When LaNiAl6 [P4/mmm] is calculated with r²SCAN, the NN Ni–Al separation is 2.49 Å, the shortest Al–Al distance is 2.51 Å and the NN La–Al separation is 3.24 Å.
We ran r²SCAN on Au4 Pd3 Ti1 [Immm, orthorhombic] and found that its shear modulus is 47.8 GPa, its elastic modulus is 131 GPa, its Poisson's ratio is 0.37, its D_calc is 14.8 g/cm3, its modulus of hydrostatic compression is 167 GPa and its universal anisotropic index is 0.82.
We ran r²SCAN on Ge1 Ir2 Ni8 [C2/m, monoclinic] and found that its ħω_p is 2.88 eV, its rms Fermi velocity ⟨v_F²⟩^(1/2) is 1.84 ×10⁵ m/s, its product of resistivity and mean free path is 13.5 ×10⁻¹⁶ Ω m², its smallest intraband plasma frequency is 2.57 eV, its highest plasma frequency ωp in any direction is 3.20 eV and its product of resistivity and electron mean free path along the most favourable axis is 11.0 ×10⁻¹⁶ Ω m².
When Cd1 F6 Hg1 Rb2 [Fm-3m, cubic] is calculated with HSE06, the calculated smallest direct band-gap energy Eg,dir is 3.60 eV, the calculated band-gap energy (incl. SOC) is 3.52 eV and the calculated lowest direct energy gap with spin–orbit effects is 3.52 eV.
We ran r2SCAN+rVV10 on C8H9BCuF6N4 [P4/nbm, tetragonal] and found that its NN C–H separation is 1.08 Å, its NN H–F separation is 1.12 Å, its NN C–N separation is 1.34 Å, its NN B–F separation is 1.41 Å and its NN Cu–N separation is 2.01 Å.
We ran r²SCAN on Rh1 Sc2 Si3 [Cm, monoclinic] and found that its ⟨q_Bader⟩(Sc) is 1.53 e, its ⟨q_Bader⟩(Rh) is -1.59 e and its ⟨q_Bader⟩(Si) is -0.49 e.
We ran r²SCAN on In1 Mg2 Sc3 [P4/mmm, tetragonal] and found that its scandium 3d occupation number per atom is 2.0, its band center ε_3d − EF of occupied Sc states is -1.07 eV, its indium 5s occupation number per atom is 1.3, its band center ε_5s − EF of occupied In states is -5.82 eV, its indium 5p occupation number per atom is 2.7 and its band center ε_5p − EF of occupied In states is -2.27 eV.
When Au4 Ba2 Ge1 In3 [P-4m2, tetragonal] is calculated with r²SCAN, the principal EFG component Vzz at the Ba site is -1.35 ×10²¹ V/m², the barium electric field gradient (EFG) asymmetry parameter is 0.76, the modulus of the barium nuclear quadrupole coupling e²Qq/h is 7.73 MHz, the maximum barium nuclear quadrupole resonance (NQR) frequency is 4.22 MHz, the principal EFG component Vzz at the Ge site is -6.32 ×10²¹ V/m² and the germanium electric field gradient (EFG) asymmetry parameter is 0.00.
We ran r²SCAN on CaSc4Rh5 [P4/mmm] and found that its Re(ε) at 633 nm is -7.2 and its ε″(633 nm) is 11.
We ran r2SCAN+U on Cu1 Ge2 O6 Zn1 [C2/c, monoclinic] and found that its distance to the convex hull is 39 meV per atom and its D_calc is 5.53 g/cm3.
When Pd2 Y5 Zn1 [I4/mcm, tetragonal] is calculated with r²SCAN, the calculated VBM–CBM gap is 0.00 eV.
When NiAs-type NiTe [P63/mmc] is calculated with r²SCAN (remark: metallic, and in good metals electrons carry most of the heat), the bulk/shear modulus ratio is 1.55, the speed of sound (longitudinal) is 3.45 km s⁻¹, the vt is 2.03 km s⁻¹, the vm is 2.25 km s⁻¹, the ΘD is 254 K and the minimum lattice thermal conductivity κ_min is 0.60 W/(m·K).
When Mg2InUS6 [R3] is calculated with r²SCAN, the average volume per atom is 22.0 Å^3/atom.
When La2NiIn10 [I4/mmm] is calculated with r²SCAN, the interband contribution to ε2 at 0.5 eV is 69, the interband contribution to ε2 at 0.75 eV is 41, the interband contribution to ε2 at 1 eV is 32, the interband contribution to ε2 at 1.25 eV is 38, the interband contribution to ε2 at 1.5 eV is 40 and the interband contribution to ε2 at 2 eV is 26.
When CsPbCrF6 [Imma] is calculated with r2SCAN+U, the ΔE to next VB (same spin) is 0.00 eV.
When Fe1 Ni5 Zn4 [P4/mmm, tetragonal] is calculated with r²SCAN, the lightness in the CIE L*a*b* color space is 80, the color coordinate a* is 1, the b* value is 7 and the CIE 1976 a,b chroma is 7.
We ran r2SCAN+U+rVV10 on F12 Mn1 Ta2 [P-1, triclinic] and found that its effective density of states for holes at room temperature is 2.2e+21 per cm³, its ΔE to next VB (same spin) is 0.09 eV and its E_VBM − E_VBM(opposite spin) is 2.81 eV.
When Fe1 O4 Ta1 [Cmmm, orthorhombic] is calculated with r2SCAN+U, the average volume per atom is 11.2 Å^3/atom.
In experiments on Bi1 O6 Sb1 Sn1 (cubic pyrochlore, Fd-3m), the band gap is 2.83 eV (powder, UV-vis diffuse reflectance). We ran HSE06 on Bi1 O6 Sb1 Sn1 [P-31c, trigonal] and found that its calculated VBM–CBM gap is 3.44 eV.
We ran r2SCAN+rVV10 on Sr2 Te4 Zr1 [Pbam, orthorhombic] and found that its principal EFG component Vzz at the Sr site is 3.66 ×10²¹ V/m², its strontium electric field gradient (EFG) asymmetry parameter is 0.87, its modulus of the strontium nuclear quadrupole coupling e²Qq/h is 27.0 MHz, its maximum strontium nuclear quadrupole resonance (NQR) frequency is 4.21 MHz, its principal EFG component Vzz at the Zr site is -6.54 ×10²¹ V/m² and its zirconium electric field gradient (EFG) asymmetry parameter is 0.02.
When Ag1 Cd1 K1 S2 [P2/c, monoclinic] is calculated with r2SCAN+rVV10, the effective mass of electrons is 0.48 m₀.
When CaHf15O31 [P1] is calculated with r2SCAN shifted to the HSE06 gap, the static refractive index n(0) is 2.05, the ε∞ is 4.18, the refractive index at a wavelength of 589 nm is 2.08, the zero-frequency electronic birefringence Δn(0) is 0.054, the 589 nm birefringence is 0.058 and the νd is 47.
When In1 Ir1 O6 Rh1 [P-31c, trigonal] is calculated with r²SCAN, the In 5s partial density of states at the Fermi level per eV per In atom is 0.015, the In 5p partial density of states at the Fermi level per eV per In atom is 0.018, the Rh 4d partial density of states at the Fermi level per eV per Rh atom is 0.65, the Ir 5d partial density of states at the Fermi level per eV per Ir atom is 0.32 and the O 2p partial density of states at the Fermi level per eV per O atom is 0.14.
When Ag15 Al4 In1 [P4/mmm, tetragonal] is calculated with r²SCAN, the reflectance dip wavelength is 690 nm and the reflectance at the dip is 76 %.
When Cd2 I1 P3 [C2/c, monoclinic] is calculated with r2SCAN shifted to the HSE06 gap, the static refractive index n(0) is 2.96, the ε∞ is 8.77, the refractive index at a wavelength of 589 nm is 3.40, the zero-frequency electronic birefringence Δn(0) is 0.047, the 589 nm birefringence is 0.092 and the direct absorption onset at α = 1 μm⁻¹ is 2.35 eV.
We ran r2SCAN+U on F6 K1 Ni1 Sc1 [Imma, orthorhombic] and found that its average volume per atom is 16.2 Å^3/atom.
When Cd1 Ge1 Hg1 Se4 [I-4, tetragonal] is calculated with r2SCAN+rVV10 shifted to the HSE06 gap, the no(589 nm) is 3.20 and the refractive index nc at 589 nm is 3.18.
When TaMo2B4 [Immm] is calculated with r²SCAN, the interband contribution to ε2 at 0.5 eV is 73, the interband contribution to ε2 at 0.75 eV is 70, the interband contribution to ε2 at 1 eV is 51, the interband contribution to ε2 at 1.25 eV is 46, the interband contribution to ε2 at 1.5 eV is 39 and the interband contribution to ε2 at 2 eV is 21.
We ran r²SCAN on NpPtSb [F-43m] and found that its average volume per atom is 24.9 Å^3/atom.
We ran r2SCAN+U on Cl5 In1 U1 [C2/c, monoclinic] and found that its hole band mass in a direction inclined at 3° to [100] is 3.8 m₀, its mh* (∥ b) is 4.5 m₀ and its mh* (3° from c*) is 16 m₀.
When ErW(CN)8·4H2O [P4/nmm, tetragonal] is calculated with HSE06 (remark: 4f moments left out), the largest unsigned sphere-projected magnetic moment among tungsten sites is 0.40 μB.
We ran r²SCAN on H1 K1 O4 Ra1 Si1 [P21, monoclinic] and found that its distance to the convex hull is 25 meV per atom, its cohesive energy is 5.10 eV per atom, its D_calc is 4.67 g/cm3 and its SOC-corrected formation energy is -2.517 eV per atom.